Computed values

Within r²SCAN, monoclinic Bi₄AuMn [P2₁/c] is found to have a formation energy from the elements of 0.1 eV atom⁻¹.

trigonal Bi₂CaO₆ [P3̄1m] was studied in r²SCAN, where its average volume per atom equals 15 Å^3/atom.

rhombohedral C₅O₁₀BCl₃ [R3] was studied in r2SCAN+rVV10, where its average volume per atom equals 18 Å^3/atom.

Sr3AlO4F [P4/nmm] was studied in HSE, where its calculated energy band gap equals 4.6 eV.

Within r²SCAN, rock-salt LaSb [Fm-3m] is found to have a volumetric mass density of 6.12 g cm⁻³, a ΔE vs. competing phases of -291 meV/atom, an E_coh per atom of 4.77 eV atom⁻¹ and a density of states at the Fermi energy of 0.06 per eV per atom. In experiments on LaSb (Fm-3m), the cohesive energy is 913 kJ/mol (heats of formation).

Within r2SCAN+rVV10, tetragonal Tc₃ReTl₂O₁₆ [I4̄] is found to have a formation energy from the elements of -1.4 eV atom⁻¹.

ziesite (V₂Cu₂O₇) was studied in r2SCAN+U+rVV10, where its maximum on-site magnetic moment equals 0.72 Bohr magnetons, its magnetization equals 0.00 T and its ferromagnetic stabilization energy relative to the lowest competing magnetic order equals -7 meV per magnetic atom. In the lab, V2Cu2O7 (Fdd2) shows an ordered moment of 0.84 μB (for Cu, 5 K, neutron powder diffraction).

the tetragonal Cu₅Pt₄(301) surface [I4/mmm] (slab: large) was studied in r²SCAN, where its H adsorption energy (r2SCAN) equals -0.57 eV, its S adsorption energy (r2SCAN) equals -1.56 eV and its difference in adsorption energies (H minus S) at the r²SCAN level equals 0.98 eV.

Within HSEsol, orthorhombic Sc₂TeS₂ [Immm] is found to have a calculated smallest valence-to-conduction band separation at the same k-point of 2.11 eV, a calculated energy gap including spin-orbit interaction of 1.39 eV, a volumetric mass density of 3.83 g cm⁻³ and a ΔE vs. competing phases of 27 meV/atom.

monoclinic B₂SO₆ [P2₁/c] was studied in HSE, where its calculated smallest valence-to-conduction band separation at the same k-point equals 8.77 eV.

Mg4Sb2O9 [P-3c1] was studied in HSE, where its calculated energy band gap equals 3.9 eV.

tetragonal Al₈Cu₄Y [I4/mmm] was studied in r²SCAN, where its G equals 73 GPa and its tensile modulus equals 180 GPa.

monoclinic TiTeO₅ [P2₁/c] was studied in r2SCAN+rVV10, where its G equals 87 GPa and its tensile modulus equals 217 GPa.

orthorhombic Bi₂Y₂O₇ [C222₁] was studied in r²SCAN, where its average volume per atom equals 14 Å^3/atom.

monoclinic SnIn₄Pt₆Nb₂Hf₄Sb [C2] was studied in r²SCAN, where its incompressibility equals 152 GPa.

Within r²SCAN, triclinic Sn₁₅TcGe₃₁Si₁₆O [P1] is found to have a formation energy from the elements of 0.0 eV atom⁻¹.

Within r²SCAN, Ti2V4N5 [Cmmm] is found to have an incompressibility of 230 GPa.

tetragonal Zn₂₇Ir₁₈Ru₁₉Mo₁₆ [P4̄m2] was studied in r²SCAN, where its calculated energy band gap equals 0.0 eV.

orthorhombic Pd₄RuV₃ [Pmmm] was studied in r²SCAN, where its average volume per atom equals 14 Å^3/atom.

Within the study of adsorption in HSE06+D4 (starting from r2SCAN+rVV10's structures), the orthorhombic VBa₃Se₅(011) surface [Pnma] (slab: large) is found to have an E_ads(H) from HSE06+D4 of -0.42 eV.

rhombohedral Sr₃Na₁₂Rb₂Te₁₀ [R3̄m] was studied in vdW-DF-cx, where its volumetric mass density equals 3.51 g cm⁻³.

Within r²SCAN, orthorhombic GaPt₂Ge [Pmc2₁] is found to have an average volume per atom of 16 Å^3/atom.

monoclinic InCs₆As₃ [P2₁/m] was studied in r2SCAN+rVV10, where its volumetric mass density equals 4.84 g cm⁻³, its ΔE vs. competing phases equals -53 meV/atom and its E_coh per atom equals 2.26 eV atom⁻¹.

tetragonal PdFe₃ [P4/mmm] was studied in r²SCAN, where its formation energy from the elements equals -0.1 eV atom⁻¹.

Within r²SCAN, tetragonal AlGaRu₂Ge [I4₁/amd] is found to have a net magnetic moment μ of 0.0 μB per atom.

the cubic Ga₁₂Mg₁₇(321) surface [I4̄3m] was studied in r²SCAN, where its surface energy σ equals 0.7 J/m2.

the rhombohedral ZnMgSi₂O₆(112̄6) surface [R3] was studied in r²SCAN (remark: may be polar), where its surface energy σ equals 1.2 J/m2.

tetragonal TcMg₄N₅ [I4̄] was studied in HSE, where its formation energy from the elements equals -0.5 eV atom⁻¹.

Within r²SCAN, monoclinic Al₄Sc₆N₃ [C2/m] is found to have a G of 83 GPa and a tensile modulus of 202 GPa.

Within HSE06+D3, monoclinic GeSi₁₁C₁₂ [Pm] is found to have a calculated energy gap including spin-orbit interaction of 3.05 eV, a volumetric mass density of 3.57 g cm⁻³ and a ΔE vs. competing phases of 31 meV/atom.

Within r2SCAN+U+rVV10, the tetragonal CuGd₂O₄(101) surface [I4/mmm] is found to have a surface energy σ of 1.4 J/m2.

Within r2SCAN+rVV10, LiSr4B3N6 [Im-3m] is found to have a formation energy from the elements of -1.3 eV atom⁻¹.